Within PET-OMAD-S (machine-learned potential), V_O⁰ in SnO2 (space group No. 154) (27-atom cell, Sn-rich) is found to have a ΔE_f of 0.21 eV.
RbAgHfTe3(010) surface (space group No. 11) (6.2 Å film) was studied in PET-OMat-S (machine-learned potential), where its surface formation energy equals 0.33 J m⁻².
wurtzite AlN(10-10) surface (8.1 Å film) was studied in HSE06@PBE, where its ionization potential equals 6.51 eV. Measurements on AlN (P63mc) find an ionisation energy of 9.5 eV (air-exposed epitaxial film, unchanged after sputter and anneal, synchrotron ARUPS).
TaNbO5 (space group No. 8) was studied in PBE0@PBE, where its computed minimum vertical band gap equals 5.555 eV.
Within MACE-MPA-0 (machine-learned potential), SbPbAsO6 (space group No. 149) (remark: without LO-TO splitting) is found to have a highest optical phonon frequency at Γ of 656 cm⁻¹.
Te_Sb (site 2 of 6) in In2GaSb3 (space group No. 6) (1 in 12) was studied in PBEsol, where its computed HOMO-LUMO gap equals 0.000 eV.
Within revPBE, the (001) surface of SrSi2 (space group P4332) (8.1 Å film) is found to have a computed energy gap of 0.00 eV. In the lab, bulk SrSi2 (P4132) shows a band gap of 0.04 eV (infrared optical conductivity).
Within PBE, the (010) surface of HfVSi4 (space group Amm2) (5.4 Å film) is found to have an average nearest-neighbor distance of 2.497 Å, a geometric slab thickness excluding atomic radii of 3.985 Å and a minimum interatomic distance of 2.379 Å.
WMo2 (space group P-3m1) was studied in PBE, where its density of states N(E) averaged over approximately E_F ± 0.2 eV equals 0.553 states/eV per atom and its mean magnitude of the group velocity on the Fermi surface equals 7.816 10⁵ m/s.
Within LDA, LaAlO3(100) surface (space group No. 140) (5.4 Å film) is found to have an electron affinity (EA) of 2.42 eV.
Within LDA, In2Ga2STe3 (space group P3m1) is found to have a computed HOMO-LUMO gap of 0.190 eV.
ZnCd2Se2Te (space group P3m1) was studied in HSE06@PBE, where its computed energy gap equals 1.31 eV.
Within PET-OMat-S (machine-learned potential), a two-dimensional crystal of α-GeSe (1 layer) (remark: doubtful: it includes the strain energy of another functional's geometry) is found to have a ΔE_f of -0.21 eV/atom.
Within PBE, V_Zn⁰ in chalcopyrite ZnGeAs2 (32-atom cell, from the pure elements) (remark: doubtful: it includes the strain energy of another functional's geometry) is found to have a ΔE_f of 1.58 eV.
Cu2HfP2(0001) surface (space group No. 164) (12.1 Å film) was studied in PET-OMAD-S (machine-learned potential), where its surface formation energy equals 0.80 J m⁻².
Within PET-MAD-S 1.6 (machine-learned potential), PbCd2Zn3Se6 (space group No. 8) is found to have a bulk modulus B of 43 GPa.